DFT results

crystal & space group & system & functional & cell volume per atom [Å³ per atom] & measured \\
\hline
CF$_{3}$Hf$_{4}$ & Pm$\bar{3}$m & - & MS0 & 13.2 & - \\
CdHg$_{2}$O$_{5}$Zn$_{2}$ & R3m & - & r2SCAN meta-GGA & 14.7 & - \\
Pb$_{5}$SrTe$_{6}$ & C2/m & - & PET-OMat-S (machine-learned potential) & 36.0 & - \\
Sr2MoWO6 & P-1 & - & HISS & 12.5 & - \\
CdF$_{6}$MgRb$_{2}$ & Fm$\bar{3}$m & biaxially strained by +1.5% in the (001) plane & SevenNet-l3i5 (machine-learned potential) & 16.2 & - \\
Cd2Sn3O8 & C2/m & at 1.5 GPa & vdW-DF2 & 15.1 & - \\
ordered SnSe$_{0.75}$Te$_{0.25}$ & R$\bar{3}$m & biaxially strained by +1.5% in the (0001) plane & HISS & 28.6 & - \\
At$_{4}$Se$_{3}$TeY$_{4}$ & Cm & - & r²SCAN+D3(BJ) & 35.9 & - \\
Ge$_{2}$N$_{2}$O & Cmc2$_{1}$ & - & MACE-MPA-0 (machine-learned potential) & 14.2 & volume = 13.68 Å³/atom (diffraction) \\
In$_{4}$N$_{3}$P & P$\bar{4}$3m & - & r²SCAN+D3(BJ)-ATM & 17.7 & - \\
SrLi2Te2 & I4/mmm & - & DFT-LDA & 25.2 & - \\
Cl$_{6}$CsSb & R$\bar{3}$ & biaxially strained by +1.2% in the (0001) plane & DFT (PBEsol) & 30.8 & - \\
ordered Hg$_{0.4}$Zn$_{0.6}$S & R3m & +2% [11$\bar{2}$0] uniaxial strain & PBE0 & 22.3 & - \\
Cd$_{2}$HgSSe$_{3}$Zn & Pmm2 & - & r2SCAN meta-GGA & 26.4 & - \\
AuKMgSe$_{2}$ & P2/c & - & optB86b-vdW & 27.0 & - \\
ordered ScGa$_{0.5}$Al$_{1.5}$ & Pmm2 & - & GAM & 17.4 & - \\